Calculated properties

Q: What does PET-OMat-S (machine-learned potential) give for GeSiCSn (Cm) (+0.75% biaxial strain in the (100) plane)?
A: The mean atomic volume is 19.6 Å^3/atom.

Task: estimate the optB88-vdW result for β-V2N (P-31m, trigonal).
Answer: calculated E_gap 0.00 eV

Task: estimate the LDA result for CuAu-I ordered InGaAs2 (P-4m2) (remark: doubtful: it includes the strain energy of another functional's geometry).
Answer: total energy with respect to the Amm2 structure 2.67 meV per atom

Task: estimate the PBE result for GeSi3 (Pmn21).
Answer: mean atomic volume 21.1 Å^3/atom

Q: What does LDA give for KHF2 (I4/mcm, tetragonal) (uniaxially strained by +1.5% along [100])?
A: The wavenumber of the lowest-lying optical phonon at the Brillouin zone centre (negative if imaginary) is 101.5 cm-1, the ε∞ (isotropic average) is 2.023 and the isotropically averaged refractive index n(λ → ∞) is 1.423.
Measurements on unstrained KHF2 (I4/mcm) find a refractive index of 1.352 (at 589 nm, middle principal value).

Q: What does LDA give for ZrSi3O8 (P2/m, monoclinic) (remark: doubtful)?
A: The ε∞ (isotropic average) is 4.202 and the isotropically averaged refractive index n(λ → ∞) is 2.050.

Q: What does PBE give for NbMoRu6 (P4/mmm)?
A: The electronic density of states near the Fermi level (within about 0.2 eV) is 1.068 states/eV per atom.

Task: estimate the PBE+U result for CaV2As2O10 (Fdd2, orthorhombic).
Answer: mean atomic volume 12.6 Å^3/atom

Task: estimate the rev-vdW-DF2 result for GeSi3C3Sn (P3m1).
Answer: ΔHf -0.01 eV per atom

Q: What does PBEsol give for Co2ZrSi6 (Immm)?
A: The ΔHf is -0.52 eV per atom.

Task: estimate the PBE+D3(BJ) result for InB2As3 (P-6m2, hexagonal).
Answer: mean atomic volume 18.3 Å^3/atom

Task: estimate the PBE+D3 result for In2NP (P3m1) (+1.6% uniaxial strain along [1-100]).
Answer: mean atomic volume 20.9 Å^3/atom

Task: estimate the LDA+U result for CrO (chromium oxide) (P42/mmc, tetragonal).
Answer: highest spin moment of any atom 3.382 μB

Q: What does PBEsol give for BaTiPCl (R3m, rhombohedral)?
A: The mean atomic volume is 22.9 Å^3/atom.

Q: What does vdW-DF-cx give for Mg2Cd3Hg3Se8 (magnesium cadmium mercury selenide) (P222, orthorhombic)?
A: The mean atomic volume is 28.6 Å^3/atom.

Q: What does r2SCAN+rVV10 give for AlBN2 (P-62m, hexagonal)?
A: The calculated smallest direct gap is 3.182 eV.

Task: estimate the PBE result for HfTaSi2 (hafnium tantalum silicide) (Pmmn, orthorhombic).
Answer: electronic density of states near the Fermi level (within about 0.2 eV) 0.412 states/eV per atom

Q: What does PET-MAD-S 1.6+D3(BJ) (machine-learned potential) give for cubic BaTiO3 (Pm-3m, cubic) (+2% [001] uniaxial strain, lateral dimensions fixed)?
A: The strain energy is 4.565 meV per atom and the uniaxial stress σ (positive in tension) is 5.638 GPa.

Q: What does PBEsol give for InS (indium sulfide) (I4/mcm, tetragonal)?
A: The mean atomic volume is 24.2 Å^3/atom.
In experiments on InS (Pnnm), the volume is 23.29 Å³/atom (diffraction).

Q: What does PBE give for CoPd2Si6 (cobalt palladium silicide) (I4/mmm, tetragonal) (remark: without LO-TO splitting)?
A: The maximum zone-center phonon frequency (no LO-TO splitting) is 380 cm-1.

Q: What does optB86b-vdW give for Co2ZrSnH6 (cobalt zirconium tin hydride) (Amm2, orthorhombic) (ferromagnetic (100) sheets with alternating magnetization) (remark: doubtful)?
A: The highest spin moment of any atom is 0.224 μB.

Task: estimate the LDA result for Ni3Fe intermetallic (Pmmn, orthorhombic).
Answer: electronic density of states near the Fermi level (within about 0.2 eV) 0.938 states/eV per atom, spin polarisation near the Fermi level -61.61 % and highest spin moment of any atom 2.674 μB
Measurements on Ni3Fe (phase not stated) find an ordered moment of 2.97 μB (for Fe, ordered alloy, order about 0.9 assumed, neutron diffraction).

Q: What does PET-OMAD-S (machine-learned potential) give for tetragonal WSi2 (I4/mmm) (-2.4% uniaxial strain along [110])?
A: The wavenumber of the lowest-lying optical phonon at the Brillouin zone centre (negative if imaginary) is 248.6 cm-1.

Q: What does LAK give for AlB5N6 (Amm2, orthorhombic) (at 1.5 GPa) (remark: doubtful)?
A: The hole conductivity effective mass (directional harmonic mean) is 1.145 m_e.

Q: What does r2SCANh give for Sc2TaNbO8 (P2) (-2.25% uniaxial strain along [001])?
A: The calculated E_gap is 5.08 eV.

Q: What does r²SCAN give for InGaAsSb (Pmm2, orthorhombic) (+2.4% isotropic strain within the (100) plane)?
A: The strain energy is 11.87 meV per atom and the mean biaxial stress (tension positive) is 2.679 GPa.

Q: What does PBE give for ScSbGe2Te2 (P4mm, tetragonal)?
A: The electronic density of states near the Fermi level (within about 0.2 eV) is 0.549 states/eV per atom.

Q: What does PBEsol give for NiVSbO6 (Cc, monoclinic) (remark: not the ground state)?
A: The volumetric mass density is 4.447 g/cm³, the mean distance to the closest neighbouring atom is 1.809 Å, the cell length a is 10.37 Å, the b-axis lattice constant is 8.994 Å, the c-axis length is 5.595 Å and the conventional unit-cell parameter β is 110.4 degrees.

Task: estimate the PBEsol result for BiSbO4 (P21/c, monoclinic) (-3% isotropic strain within the (001) plane).
Answer: calculated E_gap 1.48 eV

Task: estimate the PBE result for ordered Ge0.875Si0.125 (P3m1, trigonal) (-1% isotropic strain within the (0001) plane).
Answer: strain along the (0001) plane normal 0.344 %

Q: What does PBEsol give for Ga2AlAs3 (Imm2)?
A: The wavenumber of the lowest-lying optical phonon at the Brillouin zone centre (negative if imaginary) is 74.24 cm-1.

Task: estimate the LDA result for ordered Ga0.5Al0.5As (P-4m2, tetragonal) ((001) in-plane biaxial strain of -4.5%, no out-of-plane cell relaxation).
Answer: calculated E_gap 1.02 eV